First-principles data

NaMg5 (P6/mmm, hexagonal)
functional: DFT-PBEsol
lowest optical-branch frequency at the BZ center (negative for an imaginary mode): -69.57 cm-1

Mn3Sn (Pm-3n, cubic)
functional: PET-OMat-S (machine-learned potential)
remark: not the ground state
compression modulus: 64 GPa
observed: Mn3Sn (hexagonal kagome, antiferromagnetic, P63/mmc): bulk modulus 64.5 GPa (single crystal, 300 K, resonant ultrasound spectroscopy)

Mg2Pb2S2TeSe (Pm, monoclinic)
functional: DFT-r2SCAN
average electron effective mass: 0.53 m_0

Ir4HgGa3 (P4/mmm)
functional: DFT (LDA)
power reflection coefficient at 589 nm: 48.69 %
real part of the complex refractive index at 589 nm: 2.897
589 nm extinction coefficient: 2.720
real part of the complex refractive index at 193 nm: 2.360
193 nm extinction coefficient: 2.266

Sr2Zr3O8 (C2/m, monoclinic)
functional: DFT-HSE06
computed energy band gap: 5.57 eV

Hf2RuPdP2 (P-4m2)
functional: DFT-HSE06
formation enthalpy: -0.97 eV/atom

NiAg2CuAl4 (P3m1, trigonal)
functional: DFT-r2SCAN
theoretical density: 6.185 g/cc
mean distance to the closest neighbouring atom: 2.503 Å
cell length a: 4.198 Å
lattice parameter c: 7.844 Å
avg. NN distance at the Ni site (11 neighbors): 2.632 Å

BaCaZnSe3 (Cm, monoclinic)
functional: MACE-MPA-0 (machine-learned potential)
V/N: 29.2 Å^3/atom

Ga3Al2As4Sb (Cm, monoclinic), using the Ga3Al2P4Sb cell parameters
functional: DFT-HSE06
computed energy band gap: 1.52 eV

tetragonal calcium titanate perovskite
functional: DFT-PBEsol
remark: doubtful
directionally averaged hole effective mass (harmonic mean): 1.968 m_0

Sr2PtLi (R3m, rhombohedral), using the Sr2PtZn cell parameters
functional: DFT-PBEsol
near-Fermi-level density of states (DOS, window half-width ≈ 0.2 eV): 0.657 states/eV per atom

γ-MnS (P63mc), at 4.5 GPa
functional: WC
remark: not the ground state; doubtful: differences from other cells or methods may come from unequal k-meshes, smearings or other settings
max. atomic spin moment ms: 3.855 Bohr magnetons
magnetocrystalline anisotropy K per atom (K > 0 for an easy axis): 0.015 meV per atom
E_MCA/V (easy axis positive): 0.125 MJ/m³
orbital part of the moment on the most strongly magnetic element: 0.022 Bohr magnetons
observed: MnS (wurtzite, P63mc) at ambient pressure: ordered moment 5 μB (for Mn)

TiNi2Pt (P4/mmm, tetragonal), +3% biaxial strain parallel to (001)
functional: PET-MAD-S 1.6 (machine-learned potential)
energy difference ΔE with respect to the unstrained lattice: 21.08 meV per atom
average in-plane normal stress (+ tensile, − compressive): 8.321 GPa

Au2Pb5 (R-3m), at 1.5 GPa
functional: DFT-HSE06
computed energy band gap: 0.00 eV

V2NbGa2 (P4/mbm)
functional: DFT-PBEsol
lowest optical-branch frequency at the BZ center (negative for an imaginary mode): 86.72 cm-1

boron nitride (Fmm2, orthorhombic)
functional: DFT (LDA)
average electron effective mass: 0.45 m_0

TiFeNi2 (I4/mmm, tetragonal), using the TiFePt2 cell parameters
functional: PBEsol+SOC
remark: doubtful
near-Fermi-level density of states (DOS, window half-width ≈ 0.2 eV): 0.956 states/eV per atom
max. atomic spin moment ms: 2.594 Bohr magnetons
largest orbital moment magnitude on any atom: 0.083 Bohr magnetons

VSSe (Cm, monoclinic), non-spin-polarized
functional: rev-vdW-DF2
V/N: 18.1 Å^3/atom

HfIr7 (Fm-3m, cubic)
functional: DFT-r2SCAN
compression modulus: 339 GPa

Mg2NCl (P-6m2)
functional: rev-vdW-DF2
theoretical density: 2.204 g/cc
mean distance to the closest neighbouring atom: 2.202 Å
cell length a: 3.724 Å
lattice parameter c: 18.45 Å
mean first-shell distance at the Mg site: 2.151 Å

radium oxide (P63/mmc, hexagonal)
functional: HSE06+BSE
power reflection coefficient at 589 nm: 15.00 %
real part of the complex refractive index at 589 nm: 2.264

Ga6P2AsSb3 (P3m1, trigonal)
functional: DFT (LDA)
formation enthalpy: -0.19 eV/atom

MgIn2S3 (P-3m1, trigonal)
functional: PET-OMat-S (machine-learned potential)
V/N: 21.3 Å^3/atom

PbCu3Te2Se2 (Fmm2, orthorhombic)
functional: DFT-HSE06
formation enthalpy: -0.21 eV/atom